{"formula": "CaPb4S2Se3", "sg": "Cm", "xc": "r2SCAN", "lattice constant a [Å]": 13.53, "lattice constant b [Å]": 6.064, "lattice constant c [Å]": 9.570, "density [g/cm³]": 6.995, "mean distance to the nearest neighbour [Å]": 2.942, "β of the conventional cell [°]": 135.0}
{"formula": "SrAuCuSi2", "sg": "I-4m2", "case": "+1.6% uniaxial strain along [001], other dimensions held", "xc": "HSE06", "lowest optical phonon at the zone centre (negative if imaginary) [cm⁻¹]": 73.88}
{"formula": "C2SiTa", "sg": "P6_3mc", "xc": "r2SCAN", "volume [Å³/atom]": 12.3}
{"formula": "Sn2GeSi", "sg": "P3m1", "case": "+0.75% biaxial strain in the (11-20) plane", "xc": "PET-OMAD-S (machine-learned potential)", "energy relative to the unstrained cell [meV/atom]": 0.823, "mean in-plane stress, positive in tension [GPa]": 0.651}
{"formula": "BiIS", "sg": "P2_1/m", "xc": "HSE06+D3", "calculated band gap [eV]": 2.20, "expt.": "BiIS (Pnma): band gap 1.51 eV (powder, diffuse reflectance)"}
{"formula": "Mg3N2", "sg": "P63/mmc", "case": "+1% biaxial strain in the (0001) plane", "xc": "PET-MAD-S 1.6 (machine-learned potential)", "energy relative to the unstrained cell [meV/atom]": 2.308, "mean in-plane stress, positive in tension [GPa]": 2.921}
{"formula": "Bi2O2S", "sg": "P-3m1", "case": "(0001) in-plane biaxial strain of -1%", "xc": "AM05", "energy relative to the unstrained cell [meV/atom]": 1.864, "mean in-plane stress, positive in tension [GPa]": -1.567}
{"formula": "AlSi3Y2", "sg": "Imm2", "xc": "r2SCAN", "density of states within about 0.2 eV of the Fermi level [states/eV per atom]": 0.375, "Drude plasma energy (mean over directions) [eV]": 4.348, "resistivity times mean free path, ρλ (mean over directions) [10⁻¹⁶ Ω m²]": 17.68}
{"formula": "Y2Ge2O7", "sg": "C2/m", "xc": "HSE06", "remark": "without LO-TO splitting", "top optical phonon [cm-1]": 977}
{"formula": "AgAl3Ti2", "sg": "R-3m", "xc": "r2SCAN", "lowest optical phonon at the zone centre (negative if imaginary) [cm⁻¹]": 102.0}
{"formula": "Bi2In4PSb", "sg": "I-4", "case": "(001) in-plane biaxial strain of +1%", "xc": "r2SCAN", "energy relative to the unstrained cell [meV/atom]": 1.238, "mean in-plane stress, positive in tension [GPa]": 0.576}
{"formula": "Ge2Mo3Si4", "sg": "C222", "xc": "PBEsol", "remark": "without LO-TO splitting", "top optical phonon [cm-1]": 409}
{"formula": "La2O4Zn", "sg": "I4/mmm", "xc": "r2SCAN", "remark": "without LO-TO splitting", "top optical phonon [cm-1]": 488}
{"formula": "B3N4Ti", "sg": "Pm", "xc": "r2SCAN", "mean distance from the Ti site to its 4 nearest neighbours [Å]": 2.058}
{"formula": "MoTa5", "sg": "P-3m1", "xc": "EAM (force field)", "lowest optical phonon at the zone centre (negative if imaginary) [cm⁻¹]": 94.91}
{"formula": "AgCNO", "sg": "P2_1/m", "case": "ε_[100] = -4.5%, uniaxial", "xc": "rVV10", "lowest optical phonon at the zone centre (negative if imaginary) [cm⁻¹]": 38.19}
{"formula": "IrLaP2Ru", "sg": "I-4m2", "xc": "PBEsol", "calculated band gap [eV]": 0.00}
{"formula": "CoCu2NPd", "sg": "P4/mmm", "xc": "PBEsol", "elastic constant C13 [GPa]": 152.8, "elastic constant C33 [GPa]": 372.3, "elastic constant C44 [GPa]": 74.67, "largest spin moment on one atom [μB]": 1.192, "Poisson's ratio (Hill average)": 0.335, "longitudinal speed of sound in a polycrystal [km/s]": 5.749}
{"formula": "FeRbSe2", "sg": "I-4m2", "xc": "LDA", "remark": "not the ground state", "density of states within about 0.2 eV of the Fermi level [states/eV per atom]": 0.874, "mean Fermi velocity [10⁵ m/s]": 2.603, "largest spin moment on one atom [μB]": 0.000, "expt.": "FeRbSe2 (C2/c): ordered moment 2.66 μB (for Fe, moment perpendicular to chain)"}
{"formula": "MgSiPAs", "sg": "I212121", "xc": "PET-MAD-S 1.6 (machine-learned potential)", "bulk modulus [GPa]": 66}
{"formula": "Ti2Se3", "sg": "R-3c", "case": "+0.5% biaxial strain in the (0001) plane", "xc": "r2SCAN", "lowest optical phonon at the zone centre (negative if imaginary) [cm⁻¹]": 86.15}
{"formula": "Ba2CaNb2O9Sr", "sg": "P-3m1", "xc": "EV93", "mean electronic relative permittivity": 4.338, "long-wavelength refractive index (mean over directions)": 2.083, "birefringence (extraordinary less ordinary index)": -0.111}
{"formula": "Al4Cd3Mg4Zn", "sg": "P-43m", "xc": "r2SCAN+SOC", "calculated band gap [eV]": 0.00}
{"formula": "K2AgSb", "sg": "Cmcm", "case": "-2.25% uniaxial strain along [100], other dimensions held", "xc": "PBEsol", "remark": "doubtful", "mean electronic relative permittivity": 7.598, "long-wavelength refractive index (mean over directions)": 2.756}